Simulation summary

With SCAN, we obtain for Lu₂SSe₂ in Immm (uniaxial strain ε = -1% along [001]) a calculated band gap of 1.28 eV.
Calculations on A15 V₃Au with GGA-PBEsol yield an average volume per atom of 13.9 Å³ per atom. In the lab, V3Au (Pm-3m) shows a volume of 15.57 Å³/atom (diffraction).
Calculations on C₂₀H₂₄N₄O₁₀ in P1̄ with r2SCAN+D3(BJ) (remark: doubtful: the cell isn't fully relaxed) yield an orientationally averaged effective hole mass (harmonic average) of 4.184 m0.
With r²SCAN, we obtain for MnZn₃Te₂Se₂ in Cmm2 (remark: not the ground state) an effective mass of electrons of 0.16 m0.
Calculations on Ba₈Cu₃Au₃Zn₂ in P1 with r²SCAN yield a formation enthalpy of -0.33 eV/atom.
With HISS, we obtain for LaGa₂ in P6/mmm (uniaxial strain ε = -2% along [11̄00]) a lowest ω_opt(Γ) (< 0 if imaginary) of 73.88 1/cm.
With vdW-DF2, we obtain for Rb₂SiH₆ in Fm3̄m (ε_biax = -1% in the (111) plane) an orientationally averaged effective hole mass (harmonic average) of 1.500 m0.
Calculations on Pt₃S₃TeSe₂ in Cm (ε_biax = +0.8% in the (001) plane) with WC yield a N(E) within ~0.2 eV of EF of 0.164 states/eV per atom.
Calculations on MgRuO₄ in I4₁/a with r²SCAN yield a formation enthalpy of -1.53 eV/atom.
With rVV10, we obtain for Si2SbTe2Se in Pm (remark: without LO-TO splitting) a highest-frequency Γ mode without LO–TO splitting of 292 1/cm.
With GGA-PBEsol, we obtain for a sheet of H2CoO2 (spins up-up-down) a net magnetic moment μ of 0.20 μ_B/atom.
Calculations on NaNbS₂ in P6̄m2 (-3% biaxial (0001) strain at constant perpendicular cell length) with HLE17 (remark: doubtful) yield an orientationally averaged effective hole mass (harmonic average) of 0.697 m0.